DFT results

When Mg2Al3InO8 (Cm) (on the lattice of Mg2Al3GaO8) is calculated with r2SCAN meta-GGA, the static εr is 13.
When Zn4Si3GeN8 (P1) (at 6 gigapascals) is calculated with DFT (PBEsol), the static εr is 10.
When CaTaVO6 (Cm) is calculated with DFT (PBEsol), the static εr is 10.
When K3La3S3TeSe2 (Cm) is calculated with DFT (PBEsol), the static εr is 13.
When HgWO4 (C2/c) is calculated with DFT (PBEsol) (remark: doubtful: two programs disagree under PBEsol), the static εr is 13.
We ran r2SCAN meta-GGA on Li2RbPSe4 (I-42m) and found that its static εr is 7.
When CdZn3SeTe3 (Amm2) (+1% isotropic strain within the (010) plane) is calculated with DFT (PBEsol) (remark: doubtful), the static εr is 12.
When KClF6 (R-3) (+0.75% uniaxial strain along [11-20]) is calculated with r2SCAN meta-GGA, the static εr is 11.
We ran DFT (PBEsol) on β-Mg2V2O7 and found that its static εr is 13. In the lab, it shows a static permittivity of 10.5 (polycrystal, microwave dielectric measurement).
When Fr2AsOF5 (I4mm) is calculated with r2SCAN meta-GGA, the static εr is 5.
When CsMgSbCl6 (P312) is calculated with r2SCAN meta-GGA, the static εr is 9.
We ran DFT-LDA on KGaO2 (P63/mmc) and found that its static εr is 11.
When Cs2AgAs (Cmcm) (+1.5% isotropic strain within the (001) plane) is calculated with r²SCAN+D4, the static εr is 12.
When Bi3SbNb4O16 (P1) is calculated with DFT (PBEsol) (remark: doubtful: the cell isn't fully relaxed), the static εr is 43.
When Zn3PI3 (Pm) is calculated with r2SCAN meta-GGA, the static εr is 9.
When Zn2Sn2S3Se (Cm) is calculated with r2SCAN meta-GGA (remark: doubtful: it relaxed to a cell whose proportions differ from the given one's by over 8%), the static εr is 10.